Q: What does LDA give for CoPd3 in R-3m?
A: The density of states within about 0.2 eV of the Fermi level is 1.103 states/eV per atom, the mean Fermi velocity is 3.515 10⁵ m/s, the spin polarisation near the Fermi level is -43.11 %, the largest spin moment on one atom is 1.984 μB and the orbital moment of the most magnetic element is 0.119 μB.
In the lab, CoPd3 (phase not stated) shows an ordered moment of 2 μB (for Co, neutron diffraction).

Task: estimate the RPA@r2SCAN result for TiWMn4 in F-43m.
Answer: formation energy -0.13 eV/atom

Q: What does r2SCAN give for MnPtNi4 in Cmmm?
A: The volume is 11.9 Å³/atom.

Task: estimate the PBEsol result for Nb2Mn3Mo in R-3m.
Answer: density of states within about 0.2 eV of the Fermi level 1.232 states/eV per atom, spin polarisation near the Fermi level 2.34 %, shear modulus (Hill average) 75.29 GPa, Young's modulus (Hill average) 202.9 GPa, elastic constant C11 329.7 GPa and elastic constant C12 161.4 GPa

Task: estimate the r2SCAN+SOC result for Zr2PbC MAX phase.
Answer: volume 18.6 Å³/atom

Task: estimate the LAK result for δ-AuSn in P63/mmc (+1.5% uniaxial strain along [0001], other dimensions held).
Answer: density of states within about 0.2 eV of the Fermi level 0.340 states/eV per atom, mean Fermi velocity 11.81 10⁵ m/s and uniaxial stress, positive in tension 1.253 GPa

Task: estimate the AM05 result for Li2ScMnSe4 in P2/m.
Answer: density of states within about 0.2 eV of the Fermi level 0.231 states/eV per atom, spin polarisation near the Fermi level 99.65 % and largest spin moment on one atom 3.818 μB

Task: estimate the OFR2 result for NbCuTe2 in P21/m (remark: doubtful: it includes the strain energy of another functional's geometry).
Answer: formation energy -0.38 eV/atom

Task: estimate the PBEsol result for ZnPd2In in P63/mmc.
Answer: density 9.586 g/cm³, mean distance to the nearest neighbour 2.589 Å, lattice constant a 4.490 Å, lattice constant c 7.799 Å and shortest distance from Pd to another atom 2.564 Å

Q: What does MACE-MPA-0 (machine-learned potential) give for CdPb4Se3Te2 in Cm?
A: The lowest optical phonon at the zone centre (negative if imaginary) is 16.89 cm⁻¹.

Task: estimate the MACE-MPA-0 (machine-learned potential) result for Sr2Pt6Si in C2/m (+1.5% uniaxial strain along [100]).
Answer: energy relative to the unstrained cell 1.692 meV/atom and uniaxial stress, positive in tension 1.888 GPa

Task: estimate the TASK result for CoTeMoO6 in P21212 (remark: not the ground state).
Answer: largest spin moment on one atom 2.754 μB
When it is measured, the ordered moment is 3.444 μB (single crystal, for Co, 5 K, single-crystal neutron diffraction).

Task: estimate the HSE06 result for Hf2ZrCo3 in P4/mmm (remark: doubtful).
Answer: net magnetic moment 0.48 μB/atom

Q: What does PBEsol give for PbTi2HfO6 in Fm-3m (at 8 GPa)?
A: The spin polarisation near the Fermi level is 32.57 %.

Task: estimate the EAM (force field) result for Ti2TaMo5 in P4/mmm.
Answer: volume 16.2 Å³/atom

Task: estimate the PBEsol result for MgPdNiIn in F-43m.
Answer: formation energy -0.42 eV/atom

Q: What does PET-OMat-S (machine-learned potential) give for Ba2ScTaO6 in P4/mmm (-1.5% uniaxial strain along [001], other dimensions held)?
A: The energy relative to the unstrained cell is 2.374 meV/atom and the uniaxial stress, positive in tension is -3.633 GPa.

Task: estimate the r2SCAN result for WCo3 in R-3m.
Answer: volume 11.4 Å³/atom
Measurements on WCo3 (P63/mmc) find a volume of 11.69 Å³/atom (diffraction).

Q: What does HSE06 give for AgLiCdSiSe4 in I-4?
A: The volume is 24.9 Å³/atom.

Task: estimate the rev-vdW-DF2 result for GeAsS3 in C2/m.
Answer: onset of strong absorption (10 per μm) 1.903 eV, reflectance at 589 nm 40.71 %, refractive index at 589 nm 4.333, refractive index at 193 nm 1.571 and extinction coefficient at 193 nm 1.697
In experiments on GeAsS3 (amorphous), the refractive index is 2.28 (at 632.8 nm, after light exposure, film under 100 nm thick, ellipsometry).

Q: What does revTPSS give for Sr4Zr3O10 in I4/mmm (+1% uniaxial strain along [110])?
A: The computed band gap is 3.31 eV.

Q: What does PBEsol give for MgLaNi2In2 in P-3m1?
A: The computed band gap is 0.00 eV.

Task: estimate the r2SCAN result for Ca3Ag2Ga in P4/mmm (-1% biaxial strain in the (100) plane).
Answer: volume 24.4 Å³/atom

Q: What does HSE06+D3 give for C10H12O8 in P-1?
A: The longest distance from C to its first shell of neighbours is 1.502 Å.

Q: What does HSE06+D3(BJ) give for C4H12F2CuN20 in P4nc (remark: doubtful)?
A: The hole mass (harmonic mean over directions) is 4.330 m_e.

Q: What does rMGGAC give for La2Rh4FeP3 in P-4m2?
A: The density of states within about 0.2 eV of the Fermi level is 0.525 states/eV per atom, the spin polarisation near the Fermi level is -35.93 % and the largest spin moment on one atom is 3.073 μB.

Task: estimate the MACE-MPA-0 (machine-learned potential) result for CoSn2 (cobalt distannide) in I4/mcm (-2.25% uniaxial strain along [001]).
Answer: volume 18.4 Å³/atom
In the lab, unstrained CoSn2 (I4/mcm) shows a volume of 18.42 Å³/atom (diffraction).

Q: What does WC give for Sr2AuP in R3m (remark: without LO-TO splitting)?
A: The highest zone-center phonon frequency is 228 cm-1.

Q: What does PET-OMat-S (machine-learned potential) give for Pt3Cu3Al2 in Pmmm?
A: The formation energy is -0.59 eV/atom.

Q: What does HSE06 give for In8N4P2SbAs in Cm?
A: The density of states within about 0.4 eV of the Fermi level is 0.092 states/eV per atom.

Task: estimate the AK13 result for Cs2SrCdSb2 in P-4m2.
Answer: mean electron effective mass 0.37 m_e

Task: estimate the r2SCAN result for PbGe9 in I-4m2.
Answer: formation energy 0.08 eV/atom